Within HSE06@PBE, a freestanding sheet of orthorhombic GeS (1 layer thick) is found to have an E_vac − E_VBM of 5.31 eV. Experimentally, GeS (orthorhombic layered, Pnma) has an ionisation energy of 5.74 eV (XPS). The (10-10) surface of wurtzite BP (space group P63mc) (11.0 Å film) was studied in r2SCAN meta-GGA, where its E_vac − E_VBM equals 5.15 eV. Within HSE06@PBE, the (001) surface of monoclinic GeSi2 (space group C2/c) (H-terminated 9.7 Å slab) is found to have an E_vac − E_VBM of 4.87 eV. Within HSE06 hybrid DFT, the (11-20) surface of rhombohedral Al4P3As (space group R3m) (5.9 Å slab) is found to have an E_vac − E_VBM of 5.97 eV. A neutral vacant Al site (Va(Al)) (4-fold site) in a sheet of H2Al2SO3 (32-atom supercell) was studied in DFT (PBEsol), where its E_vac − E_VBM equals 5.77 eV. Within rev-vdW-DF2, a sheet of ZrSn2S6 (space group C2/m) (1 layer) is found to have an E_vac − E_VBM of 6.78 eV. Within rev-vdW-DF2, a freestanding sheet of monoclinic W2S3Se (space group Cm) (2-layer stack) (remark: doubtful) is found to have an E_vac − E_VBM of 4.77 eV. A freestanding sheet of orthorhombic Cu2WS2Se2 (space group Fmm2) (2-layer stack) was studied in DFT (PBE) (remark: doubtful), where its E_vac − E_VBM equals 4.99 eV. The (10-10) surface of wurtzite InAs (3.7 Å slab) was studied in DFT (PBEsol), where its E_vac − E_VBM equals 5.06 eV. In experiments on InAs (F-43m), the ionisation energy is 5.42 eV. Within r2SCAN+D3(BJ)-ATM, the (010) surface of orthorhombic Na5LiC6 (space group Imm2) (6.1 Å slab) is found to have an E_vac − E_VBM of 4.85 eV. The (11-20) surface of Al2PAs (space group P3m1) (7.9 Å film) was studied in DFT (PBE), where its E_vac − E_VBM equals 5.66 eV. A freestanding sheet of monoclinic GeAs (space group C2/m) (2-layer stack) was studied in r2SCAN+D3(BJ), where its E_vac − E_VBM equals 5.08 eV. The (10-10) surface of alpha-quartz SiO2 (11.4 Å slab) was studied in DFT (PBEsol), where its E_vac − E_VBM equals 7.41 eV. Measurements on SiO2 (amorphous) find an ionisation energy of 9.4 eV. The (11-20) surface of rhombohedral Al5PAs3Sb (space group R3m) (6.1 Å slab) was studied in r2SCAN meta-GGA, where its E_vac − E_VBM equals 5.36 eV. Within PBE+D3(BJ), the (010) surface of orthorhombic AgCuS (space group Cmcm) (3.4 Å slab) is found to have an E_vac − E_VBM of 5.24 eV. The (11-20) surface of trigonal CdHgTe2 (space group P3m1) (9.2 Å slab) was studied in PBEsol+D3(BJ), where its E_vac − E_VBM equals 5.14 eV. The (11-20) surface of trigonal Ga2NAs (space group P3m1) (7.3 Å slab) was studied in WC, where its E_vac − E_VBM equals 4.98 eV. A sheet of WSeTe (space group R3m) (2 layers) was studied in PBE+rVV10L (remark: doubtful), where its E_vac − E_VBM equals 4.15 eV. The (110) surface of GaP (11.5 Å slab) was studied in DFT (PBEsol), where its E_vac − E_VBM equals 5.31 eV. As measured, it has an ionisation energy of 6.01 eV ((110) face). The (11-20) surface of rhombohedral ZnSiPAs (space group R3m) (3.9 Å slab) was studied in DFT (PBEsol), where its E_vac − E_VBM equals 4.90 eV. Within DFT (PBE), the (11-20) surface of wurtzite ZnTe (space group P6_3mc) (6.5 Å slab) is found to have an E_vac − E_VBM of 5.49 eV. Experiment gives ZnTe (phase not stated) an ionisation energy of 5.76 eV (photothreshold). Within r2SCAN meta-GGA, the (010) surface of monoclinic Ga3AlPAs3 (space group Cm) (6.0 Å slab) is found to have an E_vac − E_VBM of 5.45 eV. The (11-20) surface of trigonal In2GaAs3 (space group P3m1) (8.4 Å slab) was studied in DFT-LDA, where its E_vac − E_VBM equals 5.01 eV. The (11-20) surface of trigonal In2AlSb2As (space group P3m1) (11.1 Å slab) was studied in r2SCAN+rVV10, where its E_vac − E_VBM equals 5.01 eV.